Simulation summary

SCAN run on CdI2-type VCl2 finished: V spin moment = 2.44 Bohr magnetons
revPBE+D3 run on LiSrAl3N4 (P-1) finished: calculated direct band gap = 3.24 eV
revPBE run on K2Ca(CO3)2 (R-3m) finished: elastic constant C33 = 28.5 GPa, elastic constant C44 = 9.2 GPa, elastic constant C66 = 32.7 GPa
revPBE+D3 run on rhombohedral Ni3S2 (remark: D3 may have made this false) finished: P-wave velocity = 5.90 km s⁻¹, v_T = 3.08 km s⁻¹, T_Debye = 436 K
BEEF-vdW run on RbSc(SeO3)2 (P63mc, No. 186) finished: a-axis lattice constant = 5.704 Å, lattice parameter c = 12.830 Å; vs measured: a = 5.593, c = 12.233 Å (298 K, diffraction)
HSE06+D3 run on Cs3Bi2I6Cl3 (P-3m1, No. 164) finished: calculated direct band gap = 2.62 eV; vs measured: band gap 2.07 eV
vdW-DF2 run on karrooite (MgTi2O5) (Cmcm) finished: elastic constant C33 = 228 GPa, elastic constant C44 = 67.8 GPa, elastic constant C66 = 53.0 GPa
BEEF-vdW run on half-Heusler ErPdBi finished: elastic constant C33 = 116 GPa, elastic constant C44 = 37.5 GPa, elastic constant C66 = 37.5 GPa
r²SCAN+D4 run on scheelite-type EuWO4 finished: mean atomic volume = 14.0 Å³/atom
vdW-DF-cx run on CrC6O6 (Pnma, No. 62) finished: formation enthalpy = -0.77 eV atom⁻¹
DD-r²SCANH with spin-orbit coupling run on AlVTe2O8 (P21/c, No. 14), on the r2SCAN+rVV10 structure finished: calculated band gap E_g = 4.70 eV; vs measured: band gap 2.9 eV (UV-vis diffuse reflectance)
DFT-HSE06 run on pyrite-type ZnS2 finished: calculated direct band gap = 2.97 eV
BEEF-vdW run on Mo2BC (Cmcm, No. 63) finished: P-wave velocity = 8.11 km s⁻¹, v_T = 4.67 km s⁻¹, T_Debye = 705 K; vs measured: Debye temperature 529 K (orthorhombic, calorimetric, counted per Mo atom only)
vdW-DF3-opt2 run on cattierite (CoS2) finished: shear modulus (isotropic average) = 81.2 GPa, isotropic Young's modulus = 199 GPa, isotropic transverse contraction ratio = 0.227, elastic constant C11 = 238 GPa, elastic constant C12 = 63.2 GPa, elastic constant C13 = 63.2 GPa
r²SCAN+D4 run on dhcp La finished: mean atomic volume = 36.7 Å³/atom; vs measured: volume 37.42 Å³/atom (diffraction)
AM05 run on monoclinic GaTe (C2/m, No. 12) (remark: it relaxed far from the starting structure) finished: a-axis lattice constant = 22.877 Å, unit-cell parameter b = 4.078 Å, lattice parameter c = 13.137 Å, β = 123.04 degrees; vs measured: a = 17.404, b = 4.077, c = 10.456 Å (on the paper's own axes)
r²SCAN+rVV10 run on CsTmCdTe3 (Cmcm, No. 63) finished: mean atomic volume = 36.3 Å³/atom; vs measured: volume 36.54 Å³/atom (293 K, diffraction)
LC-ωPBE run on Cs3Cu2I5 (Pnma, No. 62), on the r2SCAN+rVV10 structure finished: calculated band gap E_g = 8.65 eV; vs measured: band gap 3.8 eV (single crystal)
SCAN run on L10 NbIr finished: shear modulus (isotropic average) = 115 GPa, isotropic Young's modulus = 304 GPa, isotropic transverse contraction ratio = 0.326, elastic constant C11 = 470 GPa, elastic constant C12 = 170 GPa, elastic constant C13 = 212 GPa; vs measured: Young's modulus 268 GPa (L1_0)
rev-vdW-DF2 run on RhGa3 (P42/mnm, No. 136) finished: mean atomic volume = 17.7 Å³/atom; vs measured: RhGa3 (Cmc21): volume 15.56 Å³/atom (diffraction)
r²SCAN0 run on AgAuTe4 (P2/c, No. 13) finished: mean atomic volume = 29.7 Å³/atom; vs measured: volume 27.76 Å³/atom (diffraction)
r²SCAN0 run on α-SnS finished: calculated direct band gap = 2.64 eV; vs measured: smallest direct gap 1.23 eV (20 K, photoreflectance)
HISS run on InF3 (R-3c, No. 167), on the r2SCAN structure finished: calculated direct band gap = 7.63 eV; vs measured: band gap 8.2 eV
rev-vdW-DF2 run on hcp Co (P63/mmc, No. 194) finished: P-wave velocity = 6.41 km s⁻¹, v_T = 3.50 km s⁻¹, T_Debye = 527 K; vs measured: longitudinal speed of sound 5.73 km/s (polycrystal), transverse speed of sound 3.1 km/s (293 K), Debye temperature 445 K (compiled low-temperature limit)